Simulation summary

Y2HfGa2 (P4/mbm, no. 127); PET-OMAD-S (machine-learned potential) (remark: without LO-TO splitting); highest-frequency Γ mode without LO–TO splitting: 206 cm-1
NaLi2LaP2 (P-3m1, no. 164), (10-10) surface, 11.1 Å thick; BLYP+D3; valence band maximum below the vacuum level: 3.34 eV
VCrFeSi (F-43m, no. 216); PBEsol; unit-cell parameter a: 5.631 Å
ordered Ge0.5Si0.5O2 (Cmmm, no. 65), (010) surface, 15.3 Å thick; HSE06; surface energy per unit area: 1.15 J/m^2
Sc2Co3Pt (R-3m, no. 166); r2SCAN (remark: doubtful: it includes the strain energy of another functional's geometry); heat of formation: -0.57 eV atom⁻¹
Sb2Se3 (P2_1/c, no. 14), two-dimensional structure, thickness of 2 layers; rVV10; electron affinity (EA): 4.36 eV; vs measured: Sb2Se3 (Pnma): electron affinity 4.15 eV
GaAlPAs (Pmm2); r2SCAN; unit-cell parameter a: 3.936 Å; lattice parameter b: 3.936 Å; unit-cell edge length c: 5.563 Å
Ba2NH (R3m, no. 160), neutral missing Ba atom (site 1 of 2), supercell size: 28 atoms; LDA; total magnetic moment per cell: 2 μ_B; max. atomic spin moment ms: 0.498 μ_B
ordered Hg0.6Zn0.4Te (C2, no. 5), (100) surface, 15.0 Å thick; optB88-vdW; surface energy per unit area: 0.46 J/m^2
Ga4NAs2Sb (I-4, no. 82), C incorporated on the N sublattice, site fraction 1/4; r2SCAN; unit-cell parameter a: 5.487 Å; unit-cell edge length c: 10.99 Å; average of the 4 shortest interatomic distances from the doping site: 2.006 Å; lattice volume change on a per-atom basis: 0.169 %
CaPt4Ge2 (P4_2/mnm, no. 136), (001) surface, 7.9 Å thick; r2SCAN+SOC; density of states N(E) averaged over approximately EF ± 0.2 eV: 0.428 states/eV per atom
ordered Ba0.25Ca0.75Se (P4/mmm, no. 123), (110) surface, 15.3 Å thick; r2SCAN; valence band maximum below the vacuum level: 4.54 eV
CsCl-type RhIn (Pm-3m), Ni substituting for Rh, 25% Ni; HSE12s; density of states N(E) averaged over approximately EF ± 0.4 eV: 0.451 states/eV per atom
Mg6In2N (P4/mmm), neutral Ne interstitial, 36-atom cell, from the pure elements; SCAN+rVV10 (remark: doubtful: it includes the strain energy of another functional's geometry); energy of formation: 2.59 eV
IrNi3B2 (C2/m); r2SCAN; unit-cell parameter a: 11.64 Å; lattice parameter b: 3.512 Å; unit-cell edge length c: 6.042 Å; ρ: 10.63 g/cc; ⟨dNN⟩: 2.077 Å; conventional-cell β: 99.30 deg
CdSnS2 (P4/mmm), neutral Cd interstitial, 32-atom cell, from the pure elements; rVV10; energy of formation: 1.81 eV
Sn5Ge4Si3 (Cm, no. 8), Tl incorporated on the Sn sublattice (next to 1 Ge and 3 Sn), site fraction 1/15; r2SCAN; density of states N(E) averaged over approximately EF ± 0.4 eV: 0.143 states/eV per atom
YScZnIn (F-43m, no. 216), (110) surface, 7.5 Å thick; r2SCAN+rVV10; surface energy per unit area: 1.29 J/m^2
SrCo2Sb2 (I4/mmm); PBEsol; lowest zone-center optical phonon frequency (negative if imaginary): 64.74 cm-1
Zr5Fe2Pd (I4/mcm), Mo substituting for Fe, 1 in 8; HSE06; density of states N(E) averaged over approximately EF ± 0.4 eV: 0.626 states/eV per atom
AgAlSe2 (P-4m2); B1WC; mean atomic volume: 23.9 Å3/atom; vs measured: AgAlSe2 (I-42d): volume 23.83 Å³/atom (diffraction)
Fe5Si (P4/mmm, no. 123), (101) surface, 10.6 Å thick; r2SCAN; ⟨dNN⟩: 2.425 Å; geometric slab thickness excluding atomic radii: 9.963 Å; min. internuclear distance: 2.375 Å
ordered In0.25Ga0.75Te0.25Se0.75 (Cm, no. 8), two-dimensional structure, thickness of 2 layers; HSE06+D3 (remark: doubtful); electron affinity (EA): 4.12 eV
P2WO8 (C2/m, no. 12), As incorporated on the P sublattice (site 1 of 2), As doping level: 25%; HSE06; calculated largest Eg near the Fermi energy: 3.652 eV; calculated gap between the highest occupied and lowest unoccupied levels: 3.652 eV
YSI (Pmmn), sheet, 2 layers; r2SCAN+D3(BJ)-ATM+SOC (remark: doubtful); average electron effective mass: 0.59 m_e
TiSbTe (C2/m, no. 12), neutral antisite Ti on the Te sublattice, supercell size: 30 atoms; r2SCAN+D3(BJ) (remark: doubtful: the average over energy may be far from the value at the Fermi level itself, and can even change the other way); density of states N(E) averaged over approximately EF ± 0.4 eV: 0.429 states/eV per atom
Au2Sb (P6_3/mmc, no. 194); r2SCAN; mean atomic volume: 21.9 Å3/atom
Y3InS (Cmcm, no. 63), Se incorporated on the S sublattice, site fraction 1/6; r2SCAN; unit-cell parameter a: 3.984 Å; lattice parameter b: 12.98 Å; unit-cell edge length c: 10.33 Å; average of the 6 shortest interatomic distances from the doping site: 2.781 Å; lattice volume change on a per-atom basis: 0.972 %
ZrRu3C (Pm-3m, no. 221), Y incorporated on the Zr sublattice, site fraction 1/8; r2SCAN; density of states N(E) averaged over approximately EF ± 0.4 eV: 0.321 states/eV per atom
Ni2GaS3 (Cc, no. 9), neutral antisite Ga on the Ni sublattice (site 2 of 2), supercell size: 36 atoms; WC; density of states N(E) averaged over approximately EF ± 0.4 eV: 0.717 states/eV per atom
TiTaCo2Al4 (Pmm2), neutral Co-on-Ta antisite, 32-atom cell, from the pure elements; HSE06 (remark: doubtful: it includes the strain energy of another functional's geometry); energy of formation: 0.64 eV
Hf3TiO8 (P-43m); HSE06; calculated largest Eg near the Fermi energy: 5.143 eV; calculated gap between the highest occupied and lowest unoccupied levels: 5.143 eV